YMn2Si2 (Fmmm) by DFT-LDA → average DOS within approximately ±0.4 eV of the Fermi level 0.691 states/eV per atom, spin polarisation near the Fermi level -3.09 %, maximum local spin moment 1.802 μB [experiment: YMn2Si2 (phase not stated): ordered moment = 1.8 μB (for Mn, 80 K, approximate, common to the compound series, neutron diffraction)]
ordered SrMg0.5Zn0.5 (#123), +1.12% shear strain between [100] and [001] by DFT (PBEsol) → lowest zone-center optical phonon frequency (negative if imaginary) 79.74 cm-1
InGaAl2P2Sb2 (P2) by PBEsol+D3(BJ)+SOC (remark: doubtful: the gap is so narrow that the bands may be inverted) → harmonic mean of the directional hole effective masses 0.191 m_0
Mg3Pt2Au (P4/mmm) by WC → average DOS within approximately ±0.2 eV of the Fermi level 0.254 states/eV per atom
CaGaPtY (#38) by HSE06 hybrid DFT → lowest zone-center optical phonon frequency (negative if imaginary) 90.96 cm-1
ordered In0.5Ga0.5P0.5Sb0.5 (#11) by DFT (PBEsol) → density 6.204 g cm⁻³, mean nearest-neighbour (NN) spacing 2.569 Å, lattice parameter a 3.717 Å, cell length b 4.987 Å, cell parameter along the c axis 9.791 Å, lattice angle β of the conventional cell 95.86 degrees
ordered In0.125Ga0.375Al0.5Sb (#160) by MACE-MPA-0 (machine-learned potential) → E_form -0.15 eV/atom
Li2CuP (F-43m) by HSE06 hybrid DFT → calculated bandgap 1.87 eV
AlCd2NaS4 (#121) by DFT (PBEsol) → low-frequency dielectric constant 8.3
FeMn2Pb (#216) by DFT (PBEsol) (remark: not the ground state) → average DOS within approximately ±0.2 eV of the Fermi level 1.034 states/eV per atom, average Fermi velocity 2.316 10⁵ m/s, spin polarisation near the Fermi level -23.46 %, C11 101.3 GPa, C12 125.0 GPa, C44 49.96 GPa
AgBaNaSnTe4 (#82) by SCAN (remark: doubtful: it includes the strain energy of another functional's geometry) → E_form -0.79 eV/atom
CdHg2S6Zn3 (#156) by Stillinger-Weber (force field) → C44 25.93 GPa, ν (Hill average) 0.333, longitudinal wave velocity of the polycrystalline aggregate 4.726 km s⁻¹, polycrystalline shear wave velocity 2.366 km s⁻¹, elastic-constant Debye temperature TD 280.9 K
BaBiCaO6Ta (#8) by SevenNet-0 (machine-learned potential) (remark: without LO-TO splitting) → highest optical phonon frequency at Γ 727 cm-1
AgHf2Ni (#38) by DFT (PBEsol) → ν (Hill average) 0.395, longitudinal wave velocity of the polycrystalline aggregate 3.852 km s⁻¹, polycrystalline shear wave velocity 1.602 km s⁻¹, elastic-constant Debye temperature TD 207.7 K
MgS (magnesium sulfide) (#129) by r2SCAN+D3(BJ) → mean atomic volume 20.1 Å³ per atom [experiment: MgS (Fm-3m): volume = 17.61 Å³/atom (diffraction)]
B3N2P (C222) by DFT (PBEsol) (remark: without LO-TO splitting) → highest optical phonon frequency at Γ 1091 cm-1
KNaMg2Ge4O10F2 (C2/m) by r2SCAN meta-GGA → lowest zone-center optical phonon frequency (negative if imaginary) 61.76 cm-1
Hf2PdW (#123) by rev-vdW-DF2 → mean atomic volume 18.1 Å³ per atom
Ag3Li (#221) by rVV10 (remark: doubtful) → average DOS within approximately ±0.2 eV of the Fermi level 0.341 states/eV per atom, average Fermi velocity 9.583 10⁵ m/s
KTlI2 (R3m), on the lattice of RbTlI2 by r2SCAN+SOC → calculated bandgap 2.96 eV
CsRbHCl (R3m), +0.8% biaxial strain in the (0001) plane by r2SCAN meta-GGA → mean atomic volume 35.1 Å³ per atom
Ag2SeTe2Ti (#36), on the lattice of Ag2SnSeTe2 by PET-OMat-S (machine-learned potential) (remark: without LO-TO splitting) → highest optical phonon frequency at Γ 275 cm-1
CaPdO3 (P63mc) by DFT (PBEsol) → lowest zone-center optical phonon frequency (negative if imaginary) -196.3 cm-1, direction-averaged optical dielectric constant 5.679, orientationally averaged refractive index in the long-wavelength limit 2.383
ordered LaAl0.5Ga0.5O3 (#148) by HSE06 hybrid DFT → calculated bandgap 5.89 eV